Simulation summary

According to r2SCAN+U and HSE06, Cr$_{3}$BO$_{6}$ (Pnma, orthorhombic) has a high-frequency dielectric constant of 4.53, a lattice contribution to the static dielectric constant of 4.29, an index of refraction (n) of 2.13, an optical birefringence of 0.053, a below-gap reflectance of 0.130 and an electronic polarizability α$_{e}$ of 11.9 Å³ per formula unit.
According to HSE, VMo2Se2S4 (P3m1) has a high-frequency dielectric constant of 12.4, an index of refraction (n) of 3.53, an optical birefringence of 1.732, a below-gap reflectance of 0.312 and an electronic polarizability α$_{e}$ of 32.9 Å³ per formula unit.
At the r2SCAN and r2SCAN+rVV10 level, NH$_{4}$NaPO$_{3}$F·H$_{2}$O (Pc, monoclinic) shows a high-frequency dielectric constant of 2.19, a lattice contribution to the static dielectric constant of 3.00, an index of refraction (n) of 1.48, an optical birefringence of 0.028, a below-gap reflectance of 0.037 and an electronic polarizability α$_{e}$ of 8.74 Å³ per formula unit.
According to r²SCAN, BiAlO$_{4}$ (Cmmm, orthorhombic) has a high-frequency dielectric constant of 5.44, a lattice contribution to the static dielectric constant of 8.75, an index of refraction (n) of 2.33, an optical birefringence of 0.449, a below-gap reflectance of 0.160 and an electronic polarizability α$_{e}$ of 9.54 Å³ per formula unit.
At the r2SCAN and r2SCAN+rVV10 level, CsAlCl$_{4}$ (Pnma, orthorhombic) shows a high-frequency dielectric constant of 2.47, an index of refraction (n) of 1.57, an optical birefringence of 0.007, a below-gap reflectance of 0.049, an electronic polarizability α$_{e}$ of 14.6 Å³ per formula unit and a highest infrared-active longitudinal optical mode frequency of 537 cm⁻¹.
According to HSE, Rb2ThSi3O9 (P63/m) has a high-frequency dielectric constant of 2.56, an index of refraction (n) of 1.60, an optical birefringence of 0.026, a below-gap reflectance of 0.053 and an electronic polarizability α$_{e}$ of 20.1 Å³ per formula unit.
According to r²SCAN, Ca$_{3}$WO$_{6}$ (R$\bar{3}$, rhombohedral) has a high-frequency dielectric constant of 3.72, a lattice contribution to the static dielectric constant of 9.86, an index of refraction (n) of 1.93, an optical birefringence of 0.038, a below-gap reflectance of 0.101 and an electronic polarizability α$_{e}$ of 15.7 Å³ per formula unit.
According to r2SCAN+U and HSE06, NaMn3(HPO4)2(PO4) (C2/c) has a high-frequency dielectric constant of 2.77, a lattice contribution to the static dielectric constant of 6.31, an index of refraction (n) of 1.66, an optical birefringence of 0.041, a below-gap reflectance of 0.062 and an electronic polarizability α$_{e}$ of 20.3 Å³ per formula unit.
According to HSE, Sr$_{2}$TaO$_{3}$N (Cmcm, orthorhombic) has a high-frequency dielectric constant of 4.69, an index of refraction (n) of 2.17, an optical birefringence of 0.350, a below-gap reflectance of 0.136 and an electronic polarizability α$_{e}$ of 13.6 Å³ per formula unit.
According to HSE, CrTi$_{2}$F$_{9}$ (C2, monoclinic) has a high-frequency dielectric constant of 2.28, an index of refraction (n) of 1.51, an optical birefringence of 0.017, a below-gap reflectance of 0.041 and an electronic polarizability α$_{e}$ of 12.7 Å³ per formula unit.
According to r²SCAN, Ba$_{2}$InO$_{3}$F (P4/nmm, tetragonal) has a high-frequency dielectric constant of 3.61, a lattice contribution to the static dielectric constant of 16.6, an index of refraction (n) of 1.90, an optical birefringence of 0.047, a below-gap reflectance of 0.096 and an electronic polarizability α$_{e}$ of 13.5 Å³ per formula unit.
At the HSE level, MgCdO2 (Cm) shows a high-frequency dielectric constant of 3.57, an index of refraction (n) of 1.89, an optical birefringence of 0.008, a below-gap reflectance of 0.095 and an electronic polarizability α$_{e}$ of 6.10 Å³ per formula unit.
According to r²SCAN, HfSi$_{2}$O$_{6}$ (C2/c, monoclinic) has a high-frequency dielectric constant of 2.93, a lattice contribution to the static dielectric constant of 4.14, an index of refraction (n) of 1.71, an optical birefringence of 0.047, a below-gap reflectance of 0.069 and an electronic polarizability α$_{e}$ of 10.6 Å³ per formula unit.
According to r²SCAN, monoclinic Cu$_{2}$SiS$_{3}$ has a high-frequency dielectric constant of 7.89, a lattice contribution to the static dielectric constant of 1.83, an index of refraction (n) of 2.81, an optical birefringence of 0.081, a below-gap reflectance of 0.226 and an electronic polarizability α$_{e}$ of 17.4 Å³ per formula unit.
According to r2SCAN+U+rVV10 and HSE06, CoO$_{2}$ (C2/m, monoclinic) has a high-frequency dielectric constant of 8.23, a lattice contribution to the static dielectric constant of 3.44, an index of refraction (n) of 2.87, an optical birefringence of 1.484, a below-gap reflectance of 0.233 and an electronic polarizability α$_{e}$ of 5.02 Å³ per formula unit.
According to HSE, delafossite AgScO$_{2}$ (R$\bar{3}$m, rhombohedral) has a high-frequency dielectric constant of 4.80, an index of refraction (n) of 2.19, an optical birefringence of 0.083, a below-gap reflectance of 0.139 and an electronic polarizability α$_{e}$ of 7.35 Å³ per formula unit.
According to HSE, Mg$_{2}$FeO$_{4}$ (Cmmm, orthorhombic) has a high-frequency dielectric constant of 4.33, an index of refraction (n) of 2.08, an optical birefringence of 0.663, a below-gap reflectance of 0.123 and an electronic polarizability α$_{e}$ of 8.95 Å³ per formula unit.
At the r²SCAN level, SrCaB5O9Cl·H2O (P1) shows a high-frequency dielectric constant of 2.76, a lattice contribution to the static dielectric constant of 7.81, an index of refraction (n) of 1.66, an optical birefringence of 0.031, a below-gap reflectance of 0.062 and an electronic polarizability α$_{e}$ of 18.4 Å³ per formula unit.
According to HSE, WMo2S6 (P-6m2) has a high-frequency dielectric constant of 10.5, an index of refraction (n) of 3.24, an optical birefringence of 1.482, a below-gap reflectance of 0.279 and an electronic polarizability α$_{e}$ of 30.4 Å³ per formula unit.
According to PBEsol+U, orthorhombic CuGeO$_{3}$ (Pmma, orthorhombic) has a high-frequency dielectric constant of 4.12, a lattice contribution to the static dielectric constant of 3.55, an index of refraction (n) of 2.03, an optical birefringence of 0.246, a below-gap reflectance of 0.116 and an electronic polarizability α$_{e}$ of 7.35 Å³ per formula unit. Experiment gives it an electronic permittivity of 3.5 (along x, axis labelled x in source).
According to r2SCAN and HSE06, Eu(SCN)$_{2}$ (C2/c, monoclinic) has a high-frequency dielectric constant of 3.64, a lattice contribution to the static dielectric constant of 2.86, an index of refraction (n) of 1.91, an optical birefringence of 0.351, a below-gap reflectance of 0.098 and an electronic polarizability α$_{e}$ of 14.4 Å³ per formula unit.
According to r2SCAN+U and HSE06, MnFeF$_{4}$ (Pnc2, orthorhombic) (remark: has imaginary modes) has a high-frequency dielectric constant of 2.36, an index of refraction (n) of 1.54, an optical birefringence of 0.015, a below-gap reflectance of 0.045, an electronic polarizability α$_{e}$ of 5.64 Å³ per formula unit and a highest infrared-active longitudinal optical mode frequency of 514 cm⁻¹.
According to HSE, yavapaiite-type BaSn(PO$_{4}$)$_{2}$ has a high-frequency dielectric constant of 2.70, an index of refraction (n) of 1.64, an optical birefringence of 0.035, a below-gap reflectance of 0.059 and an electronic polarizability α$_{e}$ of 14.7 Å³ per formula unit.
According to PBEsol+U, Sr$_{2}$InIrO$_{6}$ (C2/m, monoclinic) has a high-frequency dielectric constant of 8.80, a lattice contribution to the static dielectric constant of 12.9, an index of refraction (n) of 2.97, an optical birefringence of 0.285, a below-gap reflectance of 0.246 and an electronic polarizability α$_{e}$ of 22.4 Å³ per formula unit.
According to r2SCAN and HSE06, Cr$_{2}$(CN$_{2}$)$_{3}$ (R$\bar{3}$c, rhombohedral) has a high-frequency dielectric constant of 5.59, a lattice contribution to the static dielectric constant of 4.32, an index of refraction (n) of 2.37, an optical birefringence of 1.058, a below-gap reflectance of 0.165 and an electronic polarizability α$_{e}$ of 17.6 Å³ per formula unit.
At the r2SCAN+U and HSE06 level, NiNb$_{2}$O$_{6}$ (P4$_{2}$/mnm, tetragonal) (remark: has imaginary modes) shows a high-frequency dielectric constant of 5.49, an index of refraction (n) of 2.34, an optical birefringence of 0.109, a below-gap reflectance of 0.161, an electronic polarizability α$_{e}$ of 14.6 Å³ per formula unit and a highest infrared-active longitudinal optical mode frequency of 847 cm⁻¹.
At the HSE level, CuIn$_{3}$Sb$_{2}$Te$_{2}$ (P$\bar{4}$m2, tetragonal) shows a high-frequency dielectric constant of 11.8, an index of refraction (n) of 3.43, an optical birefringence of 0.003, a below-gap reflectance of 0.301 and an electronic polarizability α$_{e}$ of 48.2 Å³ per formula unit.
At the r2SCAN and r2SCAN+rVV10 level, YPSe2S2 (P-1) shows a high-frequency dielectric constant of 5.45, a lattice contribution to the static dielectric constant of 2.74, an index of refraction (n) of 2.33, an optical birefringence of 0.334, a below-gap reflectance of 0.160 and an electronic polarizability α$_{e}$ of 21.8 Å³ per formula unit.
At the r²SCAN level, Nd$_{2}$O$_{2}$Te (I4/mmm, tetragonal) shows a high-frequency dielectric constant of 6.26, a lattice contribution to the static dielectric constant of 13.9, an index of refraction (n) of 2.50, an optical birefringence of 0.244, a below-gap reflectance of 0.184 and an electronic polarizability α$_{e}$ of 16.2 Å³ per formula unit.
According to r²SCAN, K$_{3}$NdV$_{2}$O$_{8}$ (P2$_{1}$/m, monoclinic) (remark: has imaginary modes) has a high-frequency dielectric constant of 3.22, an index of refraction (n) of 1.79, an optical birefringence of 0.077, a below-gap reflectance of 0.081, an electronic polarizability α$_{e}$ of 22.4 Å³ per formula unit and a highest infrared-active longitudinal optical mode frequency of 940 cm⁻¹.
According to HSE, zircon ThGeO$_{4}$ has a high-frequency dielectric constant of 3.55, an index of refraction (n) of 1.88, an optical birefringence of 0.076, a below-gap reflectance of 0.094 and an electronic polarizability α$_{e}$ of 9.46 Å³ per formula unit. When it is measured, the refractive index is 1.954 (at 589 nm, along c, polarizing microscope).
At the r²SCAN level, KSrVO$_{4}$ (Pnma, orthorhombic) (remark: has imaginary modes) shows a high-frequency dielectric constant of 3.17, an index of refraction (n) of 1.78, an optical birefringence of 0.020, a below-gap reflectance of 0.079, an electronic polarizability α$_{e}$ of 10.8 Å³ per formula unit and a highest infrared-active longitudinal optical mode frequency of 932 cm⁻¹.